Computed values

crystal, symmetry, system, method, computed E_g (direct) [eV], experiment
AsSbSeTe2, R3m, -, r²SCAN+rVV10, 0.309, -
cubic perovskite PbSnO3, -, -, PBE0, 4.634, "PbSnO3 (Fd-3m): band gap = 2.8 eV (powder, UV-vis diffuse reflectance)"
Y2GeSnO7, Cm, -, HSE03, 4.786, -
theta-Al2O3, C2/m, +3% uniaxial strain along [010], DFT (PBE), 4.516, unstrained Al2O3 (R-3c): band gap = 8.8 eV
GeSb2Se2Te2, -, "freestanding sheet, uniaxial strain ε_xx = +1.5%, x ∥ shortest lattice vector", HSE06@PBE, 0.976, -
Zn3SeTe2, Cmc21, biaxially strained by +4.5% in the (001) plane, HSEsol, 1.511, -
PdBr2, C2/c, -, GW (G0W0@LDA), 1.989, -
ScGe2SbTe5, P3m1, -3% biaxial strain in the (0001) plane, GLLB-SC, 0.589, -
rocksalt CaS, Fm-3m, at p = 0.5 GPa, DFT (PBEsol), 2.987, "CaS (NaCl type, Fm-3m) at ambient pressure: smallest direct gap = 5.34 eV (single crystal, 2 K, direct gap at X point)"
In3GaTe2Se2, -, "freestanding sheet, uniaxial strain ε_yy = +2%, y in-plane and ⊥ shortest lattice vector", SCAN, 1.510, -
GaPN2O, Cm, biaxially strained by -1.5% in the (001) plane, HSE06@PBE, 5.972, -
Na3Cl2F, I4/mmm, at the lattice parameters of Ag3Cl2F, HSE06@PBE, 6.478, -